With DFT (r2SCAN), we obtain for Pd3NiGe4 (space group Pm) a density of 8.969 g/cm³, an average nearest-neighbor distance of 2.445 Å, a unit-cell edge length a of 5.645 Å, a b of 3.554 Å, a unit-cell parameter c of 6.169 Å and a lattice parameter β (conventional cell) of 90.06 °.
With DFT-PBEsol, we obtain for Sn3PdNi12 (space group P4/mmm, #123) a density of 9.928 g/cm³, an average nearest-neighbor distance of 2.568 Å, a unit-cell edge length a of 3.666 Å, a unit-cell parameter c of 14.52 Å and an average nearest-neighbor distance at the 12-coordinate Pd site of 2.550 Å.
With DFT (r2SCAN), we obtain for La2HfRh4Sn3 (space group P-4m2, #115) a density of 9.328 g/cm³, an average nearest-neighbor distance of 2.790 Å, a unit-cell edge length a of 4.418 Å, a unit-cell parameter c of 11.16 Å and an avg. 1NN shell distance (Sn site) of 2.644 Å.
Calculations on SrCuSb (space group P63/mmc, #194) with DFT (r2SCAN) yield a density of 5.787 g/cm³, an average nearest-neighbor distance of 2.877 Å, a unit-cell edge length a of 4.509 Å, a unit-cell parameter c of 8.896 Å and an average nearest-neighbor distance at the 3-coordinate Sb site of 2.603 Å. In experiments on it, a = 4.527, c = 8.749 Å (295 K, powder XRD).
Calculations on PdCuSbSeS (space group Cmc21) with DFT (r2SCAN) yield a density of 6.625 g/cm³, an average nearest-neighbor distance of 2.386 Å, a unit-cell edge length a of 3.958 Å, a b of 16.39 Å, a unit-cell parameter c of 6.222 Å and an average nearest-neighbor distance at the 4-coordinate Sb site of 2.588 Å.
With DFT (r2SCAN), we obtain for Co2ScO6 (space group P-31m, #162) a density of 4.841 g/cm³, an average nearest-neighbor distance of 1.867 Å, a unit-cell edge length a of 4.785 Å, a unit-cell parameter c of 4.477 Å and an average nearest-neighbor distance at the 6-coordinate Sc site of 2.121 Å.
With DFT (r2SCAN), we obtain for Ba2AgB2S6 (space group C2/m, #12) a density of 3.857 g/cm³, an average nearest-neighbor distance of 2.119 Å, a unit-cell edge length a of 11.92 Å, a b of 6.314 Å, a unit-cell parameter c of 7.411 Å and a lattice parameter β (conventional cell) of 112.9 °.
With DFT-PBEsol, we obtain for CaCePd2As2 (space group Pnnm) a density of 7.413 g/cm³ and an average nearest-neighbor distance of 2.671 Å.
With hybrid DFT (HSE06), we obtain for ordered Ga0.5In0.5P0.5As0.5 (space group Pmm2, #25) a density of 4.991 g/cm³, an average nearest-neighbor distance of 2.458 Å, a unit-cell edge length a of 4.063 Å, a b of 4.088 Å, a unit-cell parameter c of 5.818 Å and an average nearest-neighbor distance at the 4-coordinate In site of 2.572 Å.
With hybrid DFT (HSE06), we obtain for BaSn2Te3 (space group P-3m1, #164) (P-3m1 order with 17% unlike pairs) a density of 5.857 g/cm³, an average nearest-neighbor distance of 3.278 Å, a unit-cell edge length a of 4.648 Å and a unit-cell parameter c of 22.96 Å.
Calculations on L21 MnCo2Al (+0.75% biaxial strain in the (001) plane) with DFT-PBEsol yield a density of 7.412 g/cm³, an average nearest-neighbor distance of 2.441 Å, a smallest first-neighbour distance of aluminum of 2.441 Å, a longest Al–X distance (X = first-shell neighbor) of 2.441 Å and a perpendicular strain ε_⊥ along the (001) normal of -0.839 %.
Calculations on Ta2CrCo (space group P4/mmm) with DFT (r2SCAN) yield a density of 13.75 g/cm³, an average nearest-neighbor distance of 2.645 Å, a unit-cell edge length a of 3.082 Å, a unit-cell parameter c of 6.011 Å and an average nearest-neighbor distance at the 8-coordinate Co site of 2.652 Å.